Simulation summary

With DFT (PBEsol), we obtain for monoclinic Rb2KTlI4 (P2/m, #10) ([100] axis strained uniaxially by +1.2%) (remark: without LO-TO splitting) an ω_max(Γ) of 108 cm-1. Calculations on rhombohedral In5NP2As2 (R3m, #160) (under 1 GPa pressure) with DFT-LDA yield a mean atomic volume of 24 Å^3/atom. With r2SCAN+rVV10, we obtain for orthorhombic Zr3Mn3Co3Si2Ge (Imm2, #44) (remark: doubtful) a hole eff. mass (directional harmonic avg.) of 0.513 m_e. With DFT (PBEsol), we obtain for InAlP2 (R3m) (+2% biaxial strain in the (11-20) plane) (remark: doubtful) an orientationally averaged electronic relative permittivity ε_r,∞ of 9.729 and an orientationally averaged refractive index in the long-wavelength limit of 3.119. In the lab, InAlP2 (alloy, F-43m) shows a refractive index of 2.9251 (film, at 1735.21 nm, spectroscopic ellipsometry at 1.735 µm). Calculations on InAl3N3P (Pm) with TM (remark: doubtful: it includes the strain energy of another functional's geometry) yield a formation energy of -0.7 eV per atom. With DFT-LDA, we obtain for orthorhombic B5N3PAs (Imm2, #44) an electron effective mass of 0.33 m_e. With r2SCAN meta-GGA, we obtain for Sr5SSe4 (I4/mmm) (at 3 GPa) (remark: without LO-TO splitting) an ω_max(Γ) of 249 cm-1. Calculations on rhombohedral GaB3N3As (R3m, #160) (in the unit cell of AlB3N3As) with r2SCAN meta-GGA yield a density of states N(E) averaged over approximately E_F ± 0.2 eV of 0.081 states/eV per atom. Calculations on tetragonal YCuIn5 (P4/mmm, #123) with SevenNet-l3i5 (machine-learned potential) yield a mean atomic volume of 24 Å^3/atom. Calculations on monoclinic AgBrCl (P21/m, #11) with rVV10 (remark: without LO-TO splitting) yield an ω_max(Γ) of 225 cm-1. With r2SCAN meta-GGA, we obtain for orthorhombic TiAuZnSi (Pmmm, #47) a computed bandgap of 0.0 eV. With HSE06+D3(BJ), we obtain for hexagonal InHAt2 (P63/mmc, #194) a density of states N(E) averaged over approximately E_F ± 0.2 eV of 0.544 states/eV per atom. With GW (G0W0@r2SCAN), we obtain for monoclinic Sr6S5Te (C2/m, #12) (in the unit cell of Ba6S5Te) a computed min. direct gap of 4.006 eV. Calculations on rhombohedral Rb4KH5 (R-3m, #166) (-3% biaxial strain parallel to (0001)) with DSH yield a computed min. direct gap of 5.835 eV. With r2SCAN meta-GGA, we obtain for MgZn3S2Se2 (Amm2) a lowest optical phonon frequency at Γ (imaginary shown as negative) of 60.37 cm-1, an average lattice thermal conductivity at 300 K of 12.57 W/mK and an isotopically pure lattice thermal conductivity κ_pure at 300 K, averaged over x, y and z of 13.13 W/mK. With r2SCAN meta-GGA, we obtain for monoclinic Cd3SSeTe (Cm, #8) an a-axis length of 14.52 Å, a b-axis lattice constant of 4.381 Å, a c-axis length of 6.161 Å, a theoretical density of 5.390 g/cm^3, a nearest-neighbor distance averaged over all atoms of 2.616 Å and a ∠(a, c) of the conventional cell of 115.1 deg.